Calculated properties

According to PBEsol+D3(BJ), rock-salt RbH has a calculated band gap of 2.62 eV. Experiment gives RbH (Fm-3m) an optical gap of 4.91 eV (at an unstated temperature, by optical transmission).